With LDA, we obtain for a 2D slab of PtSeTe (-0.5% biaxial strain in its plane) (remark: doubtful) a work function of 5.3 eV.
With PBE, we obtain for MgCr₂O₄ (Cmc2₁) (+0.5% uniaxial strain along [001]) a lattice constant a of 2.915 Å, a lattice constant b of 9.377 Å, a lattice constant c of 9.812 Å, a density of 4.761 g/cm³, a mean distance to the nearest neighbour of 1.996 Å and a shortest distance from O to its first shell of neighbours of 1.973 Å. In the lab, unstrained MgCr2O4 (magnesiochromite, Fd-3m) shows a density of 4.414 g/cm³.
With PBE, we obtain for Cu2NBr (C2) a density of states within about 0.2 eV of the Fermi level of 0.539 states/eV per atom and a mean Fermi velocity of 4.723 10⁵ m/s.
Calculations on soda niter (NaNO₃) (at 8 GPa) with LDA (remark: doubtful) yield a mean electron mass of 2.77 electron masses.
Calculations on CaF2-type CoSi₂ (+1.6% biaxial strain in the (001) plane) with vdW-DF2 yield a density of states within about 0.2 eV of the Fermi level of 0.418 states/eV per atom, a mean Fermi velocity of 6.465 10⁵ m/s, an energy relative to the unstrained cell of 3.224 meV/atom and a mean in-plane stress, positive in tension of 2.478 GPa.
Calculations on HfNb2TaC4 (R3m) with PET-OMat-S (machine-learned potential) yield a volume of 12 Å³ per atom.
Calculations on ordered MgS₀.₅Se₀.₅ (P3m1) with HSE06 yield a calculated band gap of 3.9 eV.
Calculations on ZrGeSi₂O₈ (C2) with GLLB-SC (remark: doubtful) yield a hole mass (harmonic mean over directions) of 3.584 m_e.
With r2SCAN, we obtain for ordered W₀.₅Mo₁.₅N (C2/m) (+2% biaxial strain in the (010) plane) a longest distance from N to its first shell of neighbours of 2.175 Å and a strain normal to the (010) plane of -1.149 %.
Calculations on KCuNbN₂ (P4̄m2) (+1.6% biaxial strain in the (100) plane) with PET-MAD-S 1.6 (machine-learned potential) yield a volume of 17 Å³ per atom.
With HSE06@PBE, we obtain for AlInGa₂O₆ (P3̄m1) a calculated smallest direct gap of 3.852 eV.
Calculations on Al3P2As (P3m1) (on the lattice of Ga3P2As) with r2SCAN (remark: without LO-TO splitting) yield a top optical phonon of 449 cm⁻¹.
Calculations on ordered Zr₀.₅Ti₀.₅S₂ (P3̄m1) (+2.4% biaxial strain in the (0001) plane) with PBE+D3(BJ) yield a lowest optical phonon at the zone centre (negative if imaginary) of 29.99 cm⁻¹.
With LDA, we obtain for In3PAs2 (I-4m2) an elastic constant C44 of 39.13 GPa, a Poisson's ratio (Hill average) of 0.297, a Vickers hardness (empirical estimate) of 4.457 GPa, a longitudinal speed of sound in a polycrystal of 4.335 km/s, a transverse speed of sound in a polycrystal of 2.329 km/s and an elastic Debye temperature of 259.0 K.
Calculations on SrScIr4 (F-43m) with PBEsol yield an energy of formation of -0.4 eV per atom.
With PBE, we obtain for HoFe₆Al₆ (Immm) an energy of formation of -0.4 eV per atom.
Calculations on SnSSe (P3̄m1) with LDA yield a calculated band gap of 0.5 eV. As measured, SnSSe (alloy, P-3m1) has a band gap of 1.59 eV (nanostructure, diffuse reflectance).
With PBE, we obtain for Ca4SnPbO8 (P2/m) (-3% biaxial strain in the (100) plane) a mean electron mass of 0.42 electron masses.
With PBE, we obtain for Y3Sc4N7 (Cm) (-1% biaxial strain in the (001) plane) a volume of 13 Å³ per atom.
With r2SCAN, we obtain for ordered Ge₀.₂₅Si₀.₇₅O₂ (P3) a lattice constant a of 5.066 Å, a lattice constant c of 8.725 Å, a density of 2.440 g/cm³, a mean distance to the nearest neighbour of 1.618 Å, a shortest distance from O to its first shell of neighbours of 1.602 Å and a longest distance from O to its first shell of neighbours of 1.733 Å.
With PBEsol, we obtain for SnGeC2 (Cm) (-0.5% biaxial strain in the (001) plane) (remark: doubtful) a mean electron mass of 0.34 electron masses.
With PBEsol, we obtain for GeTiO₄ (P6₃) (on the lattice of GeSiO4) a calculated band gap of 4.5 eV.
Calculations on GeO (Cmce) with rVV10 yield a density of 4.714 g/cm³, a mean distance to the nearest neighbour of 1.972 Å, a lattice constant a of 4.575 Å, a lattice constant b of 4.872 Å, a lattice constant c of 11.21 Å and a mean distance from the Ge site to its 4 nearest neighbours of 2.193 Å.
With LDA, we obtain for ordered Mg₀.₅Zn₀.₅Te (Pm) a volume of 30 Å³ per atom.
With PBEsol, we obtain for a 2D slab of TiS₂ a mean in-plane Young's modulus of the sheet of 81.06 N/m.
With r2SCAN, we obtain for Zr₄CrN₅ (I4/m) a density of 6.957 g/cm³, a mean distance to the nearest neighbour of 2.214 Å, a lattice constant a of 7.145 Å, a lattice constant c of 4.553 Å and a mean distance from the Zr site to its 6 nearest neighbours of 2.279 Å.
With GW (G0W0 from PBE), we obtain for CaCd₂As₂ (P3̄m1) (+1.5% biaxial strain in the (0001) plane) a calculated smallest direct gap of 0.539 eV.
With PBE, we obtain for Sc₂Ni₂Sn (P4/mbm) a density of states within about 0.2 eV of the Fermi level of 0.708 states/eV per atom.
With PBE+D3(BJ), we obtain for CaPb₂ (P6₃/mmc) a density of states within about 0.4 eV of the Fermi level of 0.431 states/eV per atom.
Calculations on a 2D slab of ordered InSe₀.₅S₀.₅ with PBE (remark: doubtful) yield an ionization potential of 6.3 eV.
With SevenNet-l3i5 (machine-learned potential), we obtain for Na₂TeO₄ (Fddd) a lowest optical phonon at the zone centre (negative if imaginary) of 41.72 cm⁻¹.
Calculations on SiGeN₂O (Cc) with PBE+D3(BJ) yield a calculated smallest direct gap of 3.686 eV.